Calculated properties

monoclinic HgCd$_2$Mg$_3$Te$_6$ [Cm], ε_[100] = -3%, uniaxial by HSE06 → calculated direct gap E$_g$,dir 1.714 eV, strain energy per atom 3.858 meV atom⁻¹, uniaxial tensile stress (negative in compression) -1.139 GPa
ordered SnS$_{0.5}$Se$_{0.5}$, sheet, under an in-plane biaxial strain of +0.75% by PBE0@PBE → calculated direct gap E$_g$,dir 1.931 eV
orthorhombic AlNa$_2$F$_5$ [Immm] by PBEsol → calculated direct gap E$_g$,dir 6.528 eV
LaYbSe2S [Cmc21], +2.25% uniaxial strain along [010], other dimensions held by HSE06 (remark: 4f levels left out) → calculated direct gap E$_g$,dir 1.778 eV, strain energy per atom 3.643 meV atom⁻¹, uniaxial tensile stress (negative in compression) 2.042 GPa
monoclinic CrW$_3$O$_{12}$ [Cm], external pressure of 20 GPa by HSE06 → calculated direct gap E$_g$,dir 2.174 eV
rhombohedral AlScAg$_2$O$_4$ [R$\bar{3}$m] by mBJ → calculated direct gap E$_g$,dir 3.447 eV
chalcopyrite zinc silicon phosphide, -1.6% (001) biaxial strain by TASK → calculated direct gap E$_g$,dir 2.221 eV [measured: unstrained ZnSiP2 (I-42d): smallest direct gap 3.03 eV (80 K, thermoreflection)]
rhombohedral HfGa$_2$MgO$_6$ [R3], ε_[0001] = +1.5%, uniaxial by HSE06 → calculated direct gap E$_g$,dir 5.358 eV, strain energy per atom 1.746 meV atom⁻¹, uniaxial tensile stress (negative in compression) 3.615 GPa
Y3AlO6 [R-3], at 9 GPa by LDA → calculated direct gap E$_g$,dir 4.636 eV
carbon dioxide-III, +2.25% (010) biaxial strain, out-of-plane dimension fixed by HSE06+D3 → calculated direct gap E$_g$,dir 8.712 eV, strain energy per atom -0.256 meV atom⁻¹, ⟨σ$_∥$⟩ (tension positive) 0.314 GPa
tetragonal ordered W$_{0.75}$Mo$_{0.25}$O$_3$ [I4mm], uniaxial [100] strain of +2.4%, laterally clamped by GW (G0W0@r²SCAN) → calculated direct gap E$_g$,dir 1.032 eV, median optical transition energy 5.104 eV
orthorhombic ordered Cd$_{0.75}$Mg$_{0.25}$S$_{0.5}$Te$_{0.5}$ [Pmm2], -1.6% (100) biaxial strain by DD-RSH-CAM → calculated direct gap E$_g$,dir 1.822 eV
triclinic C$_2$H$_6$N$_{10}$S$_2$ [P$\bar{1}$] by DD-r²SCANH → calculated direct gap E$_g$,dir 4.669 eV
MgHg2S3 [Cc], +2.4% uniaxial strain along [010] by HSE06 → calculated direct gap E$_g$,dir 1.569 eV, strain energy per atom 2.319 meV atom⁻¹, uniaxial tensile stress (negative in compression) 1.266 GPa
cubic inverse perovskite Ca$_3$GeO by LAK → calculated direct gap E$_g$,dir 0.283 eV [measured: Ca3GeO (Imma): optical gap 0.8 eV (from a Tauc plot for a direct gap, at room temperature, by diffuse reflectance, on a pressed powder)]
monoclinic ordered Ba$_{0.25}$Sr$_{0.5}$Ca$_{0.25}$Te [P2/m] by HSE06 → calculated direct gap E$_g$,dir 2.258 eV, harmonic average of the effective mass of holes over crystal directions 0.345 m₀
trigonal HfHgN$_2$ [P3m1] by HSE06 → calculated direct gap E$_g$,dir 1.367 eV
Mg₂Pb₂SbPAs₂ [P1] by HSE06 → calculated direct gap E$_g$,dir 0.377 eV
orthorhombic PbHg$_2$Te$_3$ [Cmc2$_1$] by r²SCANh → calculated direct gap E$_g$,dir 1.809 eV
trigonal ordered Fr$_2$KI$_{0.5}$Cl$_{2.5}$ [P$\bar{3}$m1] by r²SCAN → calculated direct gap E$_g$,dir 3.838 eV
cubic PdZrCa$_2$O$_6$ [Fm$\bar{3}$m], fixed Ba$_2$ZrPdO$_6$ cell by r²SCAN → calculated direct gap E$_g$,dir 1.472 eV
monoclinic C$_4$H$_8$N$_2$S$_4$ [C2/m] by DD-r²SCANH → calculated direct gap E$_g$,dir 2.599 eV
CsTlCu₂I₄ [I222] by TASK → calculated direct gap E$_g$,dir 3.445 eV
tetragonal strontium peroxide [I4/mmm], uniaxial [100] strain of +2%, laterally clamped by r²SCAN+SOC → calculated direct gap E$_g$,dir 3.414 eV